Experiment gives BaWO4 (I41/a) a density of 6.4 g/cm³ (tetragonal). tetragonal barium tungsten oxide was studied in r²SCAN, where its mass density equals 6.33 g/cm³, its E_hull (compound itself excluded from the hull) equals -91 meV per atom and its cohesive energy Ec equals 6.44 eV atom⁻¹.
Within r²SCAN, the (001) surface of Pd3Cu2Au10 in Cm (slab: large) is found to have an E_ads(H) from r2SCAN of -0.04 eV, an E_ads(O) from r2SCAN of 1.71 eV and an E_ads(H) − E_ads(O) (r2SCAN) of -1.75 eV.
LiGeSeS in P-1, No. 2 was studied in HSE06, where its E_f equals -0.76 eV atom⁻¹.
MgSnP2 in Pna21, No. 33 was studied in the study of doping limits (r²SCAN, against HSE06's band edges), where its p-type doping limit above the VBM equals 0.60 eV, its n-type dopability limit below the conduction-band minimum (CBM) equals 0.32 eV and its lower of the two doping limits, each measured into the gap from its band edge equals 0.32 eV.
Within r²SCAN+D4, Bi2ZnO4 in Ccce, No. 68 is found to have a mass density of 8.22 g/cm³.
Within r²SCAN, a (111) slab of Cs3SbO in P-4m2, No. 115 (remark: perhaps lowered by a distortion) is found to have a surface energy σ of 0.17 J/m2.
pyrochlore Gd2Mn2O7 was studied in r²SCAN, where its total magnetic moment per atom equals 1.82 μ_B/atom.
Within r²SCAN, Mo2ReSi6 in Fmmm, No. 69 is found to have a mass density of 7.63 g/cm³, a cohesive energy Ec of 5.60 eV atom⁻¹ and a total density of states (TDOS) at EF of 0.243 per eV per atom.
A (111) slab of Cu3AuH in Pm-3m, No. 221 was studied in the study of adsorption in HSE06 (starting from r²SCAN's structures), where its OH adsorption energy (HSE06) equals 0.20 eV.
Within r²SCAN, a (11-23) slab of Ca6NiCu5As6 in P-62m, No. 189 (no spin) is found to have a surface energy σ of 1.06 J/m2.
Within r²SCAN+rVV10, a neutral Te vacancy in Sr8Bi3SbTe2 in Pm is found to have a vacancy-induced change in total magnetic moment of 0.00 μB.
A (010) slab of Pt2B in Cmcm, No. 63 was studied in r²SCAN+rVV10, where its surface energy σ equals 1.76 J/m2.
Within r²SCAN, Zn3Re4O17 in P-3m1, No. 164 is found to have a mass density of 4.42 g/cm³, an E_hull (compound itself excluded from the hull) of 80 meV per atom and a cohesive energy Ec of 5.11 eV atom⁻¹.
Within r²SCAN+rVV10, Nb3MoTe2 in P4mm, No. 99 is found to have a mass density of 8.22 g/cm³, an E_hull (compound itself excluded from the hull) of 110 meV per atom, a cohesive energy Ec of 5.50 eV atom⁻¹ and a total density of states (TDOS) at EF of 1.02 per eV per atom.
LiSc2Ti2N5 in P-1, No. 2 was studied in HSE06, where its E_hull (compound itself excluded from the hull) equals 24 meV per atom.
Within r²SCAN, a (110) slab of Heusler Ru2TiAl in Fm-3m, No. 225 is found to have a workfunction of 4.59 eV.
Within r²SCAN+U+rVV10, YAgP2S6 in Cc is found to have an E_f of -0.83 eV atom⁻¹.
The (10-17) surface of Ba4CaZnSe2O12 in R-3m was studied in r²SCAN, where its ionisation energy equals 4.86 eV.
Co2Ga2SnGe in R3m, No. 160 was studied in RPA on RPBE's orbitals, for PBEsol's lowest face, where its γ_RPA equals 1.04 J/m2.
Within r²SCAN+U, NiSnSi2O6 in C2/c, No. 15 is found to have a shear modulus of elasticity of 56 GPa and a Young's modulus of 146 GPa.
Within r²SCAN+rVV10, Sn2Se3 (tin sesquiselenide) in R-3m, No. 166 is found to have a volume per atom of 26.0 A^3/atom.
A (110) slab of Pb3Ir3O11 in Pn-3, No. 201 was studied in r²SCAN, where its surface energy σ equals 0.94 J/m2.
Within an estimate of Ce³⁺'s light (PBEsol ΔSCF and a learned potential's force constants, scaled to measurement), Rb3GdSc2O6 in P63/mcm, No. 193 is found to have an estimated Ce³⁺ 5d→4f emission energy of 1.87 eV.
ordered In1.5Al5.5O9 in R32, No. 155 was studied in r²SCAN+rVV10 (remark: with most of the surface rearranged), where its average surface energy γ_avg of the Wulff particle equals 0.94 J/m2, its relative area of the most exposed facet family in the Wulff construction equals 49 %, its equilibrium crystal shape (ECS) flatness equals 2, its elongation of the Wulff polyhedron equals 1, its ECS sphericity equals 0.81 and its formation energy E_f of 5 nm NPs equals -2.869 eV atom⁻¹.
A (0001) slab of Ti3Os5Ge2 in R-3m, No. 166 was studied in r²SCAN (remark: may be polar), where its surface energy σ equals 2.83 J/m2.
Hg5Cd12GeSe6S12 in P1, No. 1 was studied in r²SCAN+rVV10, where its total magnetic moment per atom equals 0.00 μ_B/atom.
Mg12Ni23VO36 in Cm, No. 8 was studied in r²SCAN+U, where its shear modulus of elasticity equals 117 GPa and its Young's modulus equals 292 GPa.
A (010) slab of LaO (lanthanum monoxide) in Cmcm, No. 63 was studied in r²SCAN+rVV10, where its workfunction equals 2.65 eV.
Within r²SCAN+U, CdFe16Ge7O32 in Cm, No. 8 is found to have a mass density of 5.52 g/cm³ and an E_hull (compound itself excluded from the hull) of 19 meV per atom.
Within r²SCAN, CeZnZr3N6 in Cmc21, No. 36 is found to have a K0 of 186 GPa.
BeAl2SeS3 in Pnma, No. 62 was studied in HSE06+D3, where its calculated Eg^dir equals 3.18 eV, its calculated fundamental gap including spin–orbit effects equals 3.17 eV, its mass density equals 2.94 g/cm³ and its E_hull (compound itself excluded from the hull) equals 123 meV per atom.
YScSiS in Cmcm was studied in PBEsol, where its shear modulus of elasticity equals 62 GPa and its Young's modulus equals 155 GPa.